DFT results

* gallium nitride (GaN) (space group P4$_2$/mnm, no. 136), P = 4 GPa: HSE06 hybrid DFT calculated smallest direct gap 3.336 eV; vs experimental value: GaN (P63mc) at ambient pressure: band gap 3.34 eV
* Hf2N2Se (space group P63/mmc): HSE06 hybrid DFT calculated smallest direct gap 2.832 eV
* Al2 As1 In2 P3 (space group P3m1, no. 156): DFT-LDA calculated smallest direct gap 1.124 eV
* Rb2AlH5 (space group P4/mmm), on the lattice of Cs2AlH5: DFT-LDA calculated smallest direct gap 2.294 eV
* BaLu2O4 (space group Fd-3m): DFT (PBEsol) calculated smallest direct gap 3.157 eV
* Cu2 Ge1 Hg1 S2 Te2 (space group C2, no. 5), +2% equibiaxial strain in (010), other strain components zero: HISS calculated smallest direct gap 1.109 eV, energy relative to the unstrained cell 7.594 meV/atom, mean in-plane stress, positive in tension 2.429 GPa
* BaHfF6 (space group R-3m): DFT (PBEsol) calculated smallest direct gap 7.008 eV
* Hf1 Pt1 S1 Se3 (space group P3m1, no. 156), P = 1.5 GPa: HISS calculated smallest direct gap 1.874 eV
* KLiCu2Br4 (space group I222), -0.5% uniaxial strain along [010]: GLLB-SC calculated smallest direct gap 5.012 eV
* beta-gallium telluride, +2.4% axial strain in the [1$\bar{1}$00] direction: SOGGA (remark: doubtful: the gap is so narrow that the bands may be crossed or inverted) calculated smallest direct gap 0.405 eV; vs experimental value: GaTe (P63/mmc): smallest direct gap 1.45 eV (film, optical transmission)
* NaInZrSe3 (space group P21/m): r2SCAN0 calculated smallest direct gap 1.867 eV
* Al3 As4 In2 Sb1 (space group R3m, no. 160): HSE06 hybrid DFT calculated smallest direct gap 1.064 eV
* magnesium metastannate (MgSnO$_3$) (space group Cmcm, no. 63): HLE17 calculated smallest direct gap 2.573 eV
* Al2 Ga1 N4 Sc1 (space group Cmmm, no. 65), -0.75% axial strain in the [100] direction: DFT-LDA calculated smallest direct gap 2.220 eV
* Al1 K1 S2 (space group I$\bar{4}$m2, no. 119): DSH calculated smallest direct gap 4.906 eV
* Hf1 Mg1 N2 (space group R$\bar{3}$m, no. 166), P = 5 GPa: DFT (PBEsol) calculated smallest direct gap 2.279 eV